Computed values

1. Cs3CdCl5 in I4/mcm, tetragonal, Cd-site In (InCd), on 1 of 4 sublattice sites: RS-DDH (remark: doubtful) computed widest gap near the Fermi level 2.749 eV
2. K4Ta3NbO12 in R-3m, rhombohedral, K-site Sr (SrK) (site 1 of 2), on 1 of 8 sublattice sites: HSE06 computed widest gap near the Fermi level 3.460 eV, computed gap between filled and empty levels 0.000 eV
3. cubic perovskite strontium metasilicate, Si-site Ni (NiSi), on 1 of 8 sublattice sites: HSE06 (remark: doubtful: the moment doesn't fit the electron count, so bands are partly filled on this k-mesh) computed widest gap near the Fermi level 5.248 eV, computed gap between filled and empty levels 0.000 eV, net spin moment of the cell 2.5 μB, largest spin moment on one atom 1.743 μB
4. HfTi2O6 in P1, triclinic: PBEsol0 computed widest gap near the Fermi level 4.752 eV, computed gap between filled and empty levels 4.752 eV
5. GeSi3 in Pmmn, neutral Si-on-Ge antisite, 32-atom cell: HSE06 computed widest gap near the Fermi level 1.127 eV, computed gap between filled and empty levels 1.127 eV
6. U2PdS4 in Fdd2, orthorhombic: HSE06 computed widest gap near the Fermi level 1.190 eV, computed gap between filled and empty levels 1.190 eV, largest spin moment on one atom 1.906 μB
7. Ag2CdSiSeTe3 in Cm: HSE06 computed widest gap near the Fermi level 1.082 eV, computed gap between filled and empty levels 1.082 eV
8. Al2Te2BrI in Cm, monoclinic, Te-site As (AsTe) (site 1 of 2), on 1 of 12 sublattice sites: PBEsol+D3(BJ) computed widest gap near the Fermi level 1.712 eV, computed gap between filled and empty levels 0.000 eV
9. Rb2ZrBr6 in I4/m, tetragonal, Rb-site Ba (BaRb), on 1 of 8 sublattice sites: HSE06 computed widest gap near the Fermi level 3.455 eV, computed gap between filled and empty levels 0.210 eV, net spin moment of the cell 1 μB, largest spin moment on one atom 0.158 μB
10. CsAuNH3 in C2/c, Hg substituting for Au, 1 in 8: r2SCAN50 (remark: doubtful) computed widest gap near the Fermi level 0.450 eV, net spin moment of the cell 0.500 μB, largest spin moment on one atom 0.018 μB
11. SrTiSi2O7 in Cmcm, orthorhombic, Ti-site In (InTi), on 1 of 4 sublattice sites: HSE06 computed widest gap near the Fermi level 3.294 eV, computed gap between filled and empty levels 3.294 eV, net spin moment of the cell 1 μB, largest spin moment on one atom 0.878 μB
12. HfZr3S4Se4 in P1, triclinic, neutral Zr vacancy (VZr) (site 3 of 3), 24-atom simulation cell: M11 computed widest gap near the Fermi level 5.886 eV, computed gap between filled and empty levels 5.886 eV
13. Li2CaHfF8 in I-4, tetragonal, F-site Cl (ClF) (next to 1 Hf and 1 Li), on 1 of 32 sublattice sites: PBE0 computed widest gap near the Fermi level 8.180 eV, computed gap between filled and empty levels 8.180 eV
14. MgZnGa4O8 in C2/m, monoclinic, neutral O vacancy (VO) (next to 3 Ga and 1 Mg), 28-atom simulation cell: PBEsol computed widest gap near the Fermi level 0.983 eV, computed gap between filled and empty levels 0.983 eV [lab value: undoped Zn0.5Mg0.5Ga2O4 (alloy, spinel, Fd-3m): optical gap = 4.75 eV (single crystal, pseudo-direct, optical absorption)]
15. CaMnGe2O7 in C2, monoclinic, Ge-site Pb (PbGe), on 1 of 6 sublattice sites: HSE06 computed widest gap near the Fermi level 2.791 eV, computed gap between filled and empty levels 2.791 eV, net spin moment of the cell 9 μB, largest spin moment on one atom 2.721 μB
16. Mg3V2O8 in Cmce, Pt substituting for V, 1 in 4: CAM-B3LYP computed widest gap near the Fermi level 5.719 eV, computed gap between filled and empty levels 5.719 eV, net spin moment of the cell 1 μB, largest spin moment on one atom 0.416 μB [lab value: undoped Mg3V2O8 (Cmce): optical gap = 3.85 eV (fundamental absorption boundary, optical absorption)]
17. ordered Mg0.5Zn0.5Se in Cm, monoclinic, neutral O at an interstitial site (O_{i}), 24-atom simulation cell: PBE0 computed widest gap near the Fermi level 3.455 eV, computed gap between filled and empty levels 3.455 eV
18. ordered GaP0.5As0.5 in Pmc21, orthorhombic, Ga-site Al (AlGa) (site 4 of 4), x_Al = 12.5%: evGW@r2SCAN computed widest gap near the Fermi level 1.756 eV, computed gap between filled and empty levels 1.756 eV [lab value: undoped GaP0.5As0.5 (alloy, F-43m): band gap = 2.0 eV (300 K)]
19. Cd3STe2 in P3m1, trigonal, neutral S vacancy (VS) (site 1 of 2), 48-atom simulation cell: HSE03 computed widest gap near the Fermi level 1.123 eV, computed gap between filled and empty levels 1.123 eV
20. zirconium(IV) molybdate (ZrMo2O8) in P-3m1, trigonal: HSE03 computed widest gap near the Fermi level 4.466 eV, computed gap between filled and empty levels 4.466 eV
21. Cd2HgZnTe4 in Pmm2, neutral Cd-on-Zn antisite, 32-atom cell: DSH computed widest gap near the Fermi level 1.399 eV, computed gap between filled and empty levels 1.399 eV
22. BSiPN4 in R3, rhombohedral, neutral P vacancy (VP), 49-atom simulation cell: r²SCAN computed widest gap near the Fermi level 1.871 eV, computed gap between filled and empty levels 1.871 eV
23. CaSb2F12, sheet: HSE06 computed widest gap near the Fermi level 7.539 eV, computed gap between filled and empty levels 7.539 eV
24. KSO4 in P-1, triclinic, neutral K vacancy (VK), 24-atom simulation cell: HSE06 computed widest gap near the Fermi level 4.097 eV, computed gap between filled and empty levels 1.953 eV, net spin moment of the cell 1 μB, largest spin moment on one atom 0.444 μB
25. SiC2N4 in Pn-3m, cubic, Si-site Au (AuSi), on 1 of 8 sublattice sites: HSE06 computed widest gap near the Fermi level 4.332 eV, net spin moment of the cell 3 μB, largest spin moment on one atom 0.864 μB
26. silver tantalate (AgTaO3) in R-3c, rhombohedral, Ta-site Zr (ZrTa), on 1 of 8 sublattice sites: HSE06 computed widest gap near the Fermi level 3.103 eV, computed gap between filled and empty levels 0.000 eV, largest spin moment on one atom 0.062 μB
27. RbGaBr6 in P1, triclinic, Br-site Te (TeBr) (site 3 of 6), on 1 of 18 sublattice sites: PBEsol computed widest gap near the Fermi level 0.847 eV, computed gap between filled and empty levels 0.230 eV
28. BeZnTe2 in Cm, monoclinic: r2SCANh computed widest gap near the Fermi level 2.872 eV, computed gap between filled and empty levels 2.872 eV
29. ScGa2AlN4 in Cmmm, orthorhombic, neutral Sc vacancy (VSc), 32-atom simulation cell: BLYP computed widest gap near the Fermi level 0.400 eV, computed gap between filled and empty levels 0.000 eV
30. Rb4In2S5 in P-1, triclinic, In-site Tl (TlIn) (site 2 of 2), on 1 of 8 sublattice sites: HSE06 computed widest gap near the Fermi level 2.916 eV, computed gap between filled and empty levels 2.916 eV
31. Cd3PI3 in Pm, monoclinic, P-site Si (SiP), on 1 of 4 sublattice sites: DD-PBE0 (remark: doubtful) computed widest gap near the Fermi level 0.937 eV
32. CdSiP2 in I-42d, Cr substituting for Cd, 1 in 10: B3LYP computed widest gap near the Fermi level 2.145 eV, computed gap between filled and empty levels 2.145 eV, net spin moment of the cell 4 μB, largest spin moment on one atom 3.555 μB [lab value: undoped CdSiP2 (chalcopyrite, I-42d): band gap = 2.1 eV (77 K, pseudodirect)]